DFT results

Within LDA, perovskite-phase SrTiO<sub>3</sub> with Ba occupying 7 of the Sr sites in 8 formula units (single SQS cell, stress σ = 0, SG R3m, pseudocubic setting with a ≤ b ≤ c) (remark: not checked against measurements) is found to have a length of lattice vector a of 3.936 Å, a b-axis length of 3.936 Å, a c of 3.936 Å, a volume per f.u. of 60.98 Å³, an average cation–anion–cation bond angle between linked octahedra of 174.5 degrees and a maximum deviation of the cell angles from 90° of 0.1 degrees. Within LDA, TiO<sub>2</sub> (rutile) ((111) film strained to 25% of the lattice mismatch with SnO<sub>2</sub>, space group C2/c, ideal rutile axes with a ≤ b) (remark: not checked against measurements; its symmetry isn't settled) is found to have a length of lattice vector a of 4.588 Å, a b-axis length of 4.588 Å, a c of 2.920 Å, a volume per f.u. of 30.72 Å³ and a maximum deviation of the cell angles from 90° of 1.0 degrees. Within r2SCAN+rVV10, Y-doped layered hexagonal GaN (16.7% of cation sites, layers held flat) (cell and ions relaxed to zero stress, single Ga<sub>40</sub>Y<sub>8</sub>N<sub>48</sub> SQS cell) (remark: not checked against measurements) is found to have a unit-cell dimension a of 3.420 Å and a lattice parameter c of 4.743 Å. Within PBEsol, anatase-phase TiO<sub>2</sub> in which 1 Al and 1 Sb replace Ti atoms in a cell of 16 formula units (minimum-energy arrangement among those tried, cell and ions relaxed to zero stress, Pmm2, a ≤ b along the undistorted anatase axes) (remark: not checked against measurements) is found to have a length of lattice vector a of 3.770 Å, a b-axis length of 3.772 Å, a c of 9.598 Å and a volume per f.u. of 34.11 Å³. Ca/Hf co-substituted wurtzite GaN with cation-site fractions of 12.5% Ca and 12.5% Hf (cell and ions relaxed to zero stress, single Ga<sub>36</sub>Ca<sub>6</sub>Hf<sub>6</sub>N<sub>48</sub> SQS cell) was studied in PBEsol (remark: not checked against measurements), where its unit-cell dimension a equals 3.312 Å and its lattice parameter c equals 5.253 Å. Within r²SCAN, w-ZnO:Mg with Mg at 33.3% of cation sites ((0001) thin film under -2% biaxial strain, one quasirandom Zn<sub>32</sub>Mg<sub>16</sub>O<sub>48</sub> supercell) (remark: not checked against measurements) is found to have a unit-cell dimension a of 3.182 Å and a lattice parameter c of 5.278 Å. Within r2SCAN+rVV10, N-substituted o-HfO<sub>2</sub> (Pca2₁, polar) with N on 6.25% of anion sites and compensating vacancies on 3.12% of O sites (Hf<sub>32</sub>O<sub>58</sub>N<sub>4</sub> periodic cell, no epitaxial constraint, relaxed lattice) (remark: not checked against measurements) is found to have a unit-cell dimension a of 5.193 Å, a b-axis lattice constant of 5.042 Å and a lattice parameter c of 5.061 Å. indium(II) telluride in Fm-3m, no. 225 was studied in PBEsol (remark: without dispersion, so weakly bound layers or chains may lie too far apart), where its length of lattice vector a equals 6.161 Å. In experiments on InTe (Fm-3m), a = 6.177 Å (298 K). Within r²SCAN, Zn/Zr co-substituted wurtzite AlN with cation-site fractions of 8.33% Zn and 8.33% Zr ((0001) thin film under +1% biaxial strain, one quasirandom Al<sub>40</sub>Zn<sub>4</sub>Zr<sub>4</sub>N<sub>48</sub> supercell) (remark: not checked against measurements) is found to have a unit-cell dimension a of 3.200 Å and a lattice parameter c of 4.984 Å. Hf<sub>0.5</sub>Zr<sub>0.5</sub>O<sub>2</sub>:Ba (Pca2₁, 3.12% cation-site substitution, 1.56% of O sites vacant for charge balance) ((111) thin film under +2% biaxial strain, one quasirandom Zr<sub>16</sub>Hf<sub>15</sub>BaO<sub>63</sub> supercell) was studied in LDA (remark: not checked against measurements), where its unit-cell dimension a equals 5.259 Å, its b-axis lattice constant equals 5.043 Å and its lattice parameter c equals 5.070 Å. Within r²SCAN, w-GaN:Gd with Gd at 8.33% of cation sites ((0001) thin film under +3% biaxial strain, one quasirandom Ga<sub>44</sub>Gd<sub>4</sub>N<sub>48</sub> supercell) (remark: not checked against measurements) is found to have a unit-cell dimension a of 3.340 Å and a lattice parameter c of 5.136 Å. the anatase polymorph of TiO<sub>2</sub> (C2/m film, (101) orientation, biaxial strain of -3%, with a, b, c as in ideal anatase) was studied in PBEsol (remark: not checked against measurements), where its length of lattice vector a equals 3.834 Å, its b-axis length equals 3.657 Å, its c equals 9.452 Å, its volume per f.u. equals 33.06 Å³ and its maximum deviation of the cell angles from 90° equals 3.8 degrees. Within r²SCAN, Pt2Mo-type Ni<sub>2</sub>V in Immm, no. 71 (cell setting with a < b < c) is found to have a length of lattice vector a of 2.502 Å, a cell length b of 3.533 Å and a c of 7.534 Å. Measurements on Ni2V (Immm) find a = 2.559, b = 3.549, c = 7.641 Å (diffraction, on the paper's own axes). sphalerite-type Ga<sub>0.75</sub>Sc<sub>0.25</sub>N with Al occupying 25% of the cation sublattice (cell and ions relaxed to zero stress, single Ga<sub>24</sub>Sc<sub>12</sub>Al<sub>12</sub>N<sub>48</sub> SQS cell) was studied in PBEsol, where its unit-cell dimension a equals 4.554 Å. Within LDA, w-GaN:In with In at 8.33% of cation sites ((0001) thin film under -1% biaxial strain, one quasirandom Ga<sub>44</sub>In<sub>4</sub>N<sub>48</sub> supercell) (remark: not checked against measurements) is found to have a unit-cell dimension a of 3.150 Å and a lattice parameter c of 5.210 Å. hexagonal wurtzite GaN having Mg on 18.8% of its cation sites and compensating vacancies on 6.25% of its N sites (cell and ions relaxed to zero stress, single Ga<sub>39</sub>Mg<sub>9</sub>N<sub>45</sub> SQS cell) was studied in HSE06 (remark: not checked against measurements), where its unit-cell dimension a equals 3.245 Å and its lattice parameter c equals 5.221 Å.